DFT results

[DFT (PBEsol)] KLaSrSSe2 (Cmcm) (remark: without LO-TO splitting): ω_max(Γ) = 244 cm⁻¹
[r2SCAN meta-GGA] Ca4PBiBr2 (P2/m): ΔEf = -1.7 eV/atom
[HSE06 hybrid DFT] Zn3Mg2O5 (R3m): calculated lowest direct band-gap energy E_dir = 3.074 eV [experiment: Zn0.6Mg0.4O (alloy, wurtzite, P63mc): optical gap 4.35 eV (film, 298 K, approximate, excitonic absorption edge, barrier layers, optical transmittance)]
[r²SCAN+D3(BJ)] γ′-gallium selenide, under an applied pressure of 2 GPa: average volume per atom = 23 Å3/atom [experiment: GaSe (P63/mmc) at ambient pressure: volume 24.24 Å³/atom (diffraction)]
[DFT (PBEsol)] K2MgGeSe3S (Cm): electron effective mass m* = 0.54 m_e
[DFT (PBEsol)] SnRh2Y (I4/mmm), under +3% shear between [110] and [001] (remark: without LO-TO splitting): ω_max(Γ) = 213 cm⁻¹
[DFT-LDA] SnSr3Li4GeN6 (Cm): reciprocal of the direction-averaged inverse hole effective mass = 0.989 m_e
[r2SCAN meta-GGA] CuRuMo6 (Pm-3) (remark: doubtful: it includes the strain energy of another functional's geometry): ΔEf = 0.1 eV/atom